crystal; space group; functional; atomic volume [Å³/atom]; observed
Al3GaP3As; Amm2; GGA-PBE; 22; -
hcp scandium; -; r²SCAN; 25; volume 25.00 Å³/atom (diffraction)
B8N4AsP3; R3m; GGA-PBEsol; 9; -
TaTiSi2; Pmc21; GGA-PBEsol; 15; -
La6Ag2SiGeS14; P3; PET-MAD-S 1.6+D3(BJ) (machine-learned potential); 23; -
Th2AsPTe2; P-4m2; r2SCAN+SOC; 27; -
hexagonal germanium(IV) oxide; -; GGA-PBEsol; 14; volume 13.54 Å³/atom (298 K, diffraction)
AgBr; F-43m; PET-MAD-S 1.6 (machine-learned potential); 31; AgBr (Fm-3m): volume 24.07 Å³/atom (diffraction)
Sc2Pt3Si2; Pbam; GGA-PBEsol; 16; volume 15.87 Å³/atom (298 K, diffraction)
AuAg; R-3m; PET-OMat-S (machine-learned potential); 18; -
GaIn3O6; R3; MACE-MPA-0+D3(BJ) (machine-learned potential); 12; -
SrScSi4; I-4m2; PET-OMat-S (machine-learned potential); 20; -
Hf3Rh3Si2Ge; P-6; PET-MAD-S 1.6 (machine-learned potential); 16; -
Cd4Se3S; P-43m; revPBE; 29; -
HfZrSnSe6; Cm; PBE+D3(BJ); 25; -
PdAuPb8; C222; GGA-PBE; 30; -
GaAl2As3; I-4m2; GGA-PBEsol; 23; -
RhCuAl2; P4/mmm; PET-OMat-S (machine-learned potential); 13; -
NaBiS2 (sodium bismuth disulfide); R-3m; GGA-PBE; 24; -
Si2GeC; P-4m2; GGA-PBE; 15; -
La2InGa11; Cm; GGA-PBEsol; 20; -
Mg3ZnO4; R-3m; GGA-PBEsol; 9; -
HfZrS4; C2/m; PET-OMat-S+D3(BJ) (machine-learned potential); 22; -
FeW3; Fm-3m; MACE-MPA-0 (machine-learned potential); 15; -
Y3LuNi4Sb4; P-43m; GGA-PBEsol; 20; -
η-AuSn4; Ccce; GGA-PBE; 26; AuSn4 (Aea2): volume 24.84 Å³/atom (diffraction)
InGaNAs; P3m1; PET-OMat-S (machine-learned potential); 20; -
R8 Ge; R-3; MACE-MPA-0 (machine-learned potential); 22; Ge (Fd-3m): volume 22.63 Å³/atom (298 K, diffraction)
NbWMo; Cmcm; PET-OMat-S (machine-learned potential); 17; -
LaMnSi2; Cmcm; PET-OMat-S (machine-learned potential); 19; volume 18.86 Å³/atom (293 K, diffraction)
BaZn2As2; Pnma; PET-OMat-S (machine-learned potential); 24; volume 23.19 Å³/atom (diffraction)
LuBiAl2O6; R3; GGA-PBEsol; 11; -